Calculated properties

SnGe2O6 (C2); PBE (remark: doubtful: it includes the strain energy of another functional's geometry); formation enthalpy: -1.48 eV atom⁻¹
Cd4Mg2S3Se3 (P-3m1); RPBE (remark: doubtful: it includes the strain energy of another functional's geometry); formation enthalpy: -0.76 eV atom⁻¹
CrP (chromium(III) phosphide) (P63/mmc); r²SCAN (remark: doubtful: a missing or small moment may come from starting with too little spin, or none); DOS near EF (about ±0.2 eV): 0.549 states/eV per atom; avg. Fermi velocity vF: 3.754 10⁵ m/s
ordered In0.5Ga0.5P0.5As0.5 (R3m), +3.6% biaxial strain in the (0001) plane, other dimensions held; PBEsol; computed energy gap: 0.00 eV
B3NP2 (Imm2), +3% biaxial strain in the (100) plane; GFN1-xTB (tight binding); hole effective mass mh* harmonically averaged over directions: 0.332 m0; strain-induced change in total energy: 28.08 meV per atom; average in-plane normal stress (+ tensile, − compressive): 14.60 GPa
ordered K0.5Li0.5HO (Pm), -2% biaxial strain in the (100) plane; PBE; computed energy gap: 3.07 eV
In2SbAs (P-4m2), +3% biaxial strain in the (001) plane; PBE; strain perpendicular to the (001) plane: -3.265 %
zinc-blende ZnSe, -1.5% biaxial strain in the (001) plane; GW (G0W0@PBE); computed direct band gap: 2.401 eV [expt.: unstrained ZnSe (cubic, F-43m): band gap = 2.67 eV (300 K)]
CoF6Y (P42/mcm); r²SCAN; magnetic moment: 0.50 μB per atom
hexagonal lithium zinc antimonide (P63mc), at 6 GPa; r2SCAN+rVV10; computed direct band gap: 0.813 eV
AuIn (P4/mmm); PBEsol; volume per atom: 20.0 Å^3/atom
ordered InCl0.5I0.5 (Amm2); GW (G0W0@PBEsol); computed energy gap: 1.70 eV
InTe (indium(II) telluride) (P-6m2), -1.5% biaxial strain in the (0001) plane; PET-OMat-S+D3(BJ) (machine-learned potential); volume per atom: 34.5 Å^3/atom [expt.: unstrained InTe (Fm-3m): volume = 29.22 Å³/atom (diffraction)]
HfSiO4 (C2); LDA (remark: doubtful); hole effective mass mh* harmonically averaged over directions: 2.059 m0
ordered CdS0.25Se0.75 (Pmmm); r²SCAN; formation enthalpy: -0.67 eV atom⁻¹
SnS, sheet, on the lattice of SnSe; r²SCAN; computed direct band gap: 2.195 eV